According to GGA-PBE, Cu6 Sb1 Sn1 (Pmm2, no. 25) has a lattice constant a of 4.325 Å, a lattice constant b of 5.569 Å, a lattice constant c of 4.926 Å, a density of 8.701 g/cm³ and a mean distance to the nearest neighbour of 2.645 Å. According to LDA, RbYAl8 (C2/m) (+0.5% biaxial strain in the (010) plane) has a lattice constant a of 12.04 Å, a lattice constant b of 4.331 Å, a lattice constant c of 8.592 Å, a density of 3.106 g/cm³, a mean distance to the nearest neighbour of 2.719 Å and a shortest distance from Rb to its first shell of neighbours of 3.381 Å. At the GGA-PBEsol level, GeZr4O10 (I4/mmm) shows a lattice constant a of 3.551 Å, a lattice constant c of 25.13 Å, a density of 6.261 g/cm³, a mean distance to the nearest neighbour of 2.168 Å, a shortest distance from O to its first shell of neighbours of 2.138 Å and a longest distance from O to its first shell of neighbours of 2.550 Å. At the GGA-PBEsol level, calcite-type AlBO3 (R-3c, no. 167) shows a lattice constant a of 4.478 Å, a lattice constant c of 13.72 Å, a density of 3.587 g/cm³ and a mean distance to the nearest neighbour of 1.492 Å. Experimentally, AlBO3 (R-3c) has a = 4.464, c = 13.745 Å (diffraction).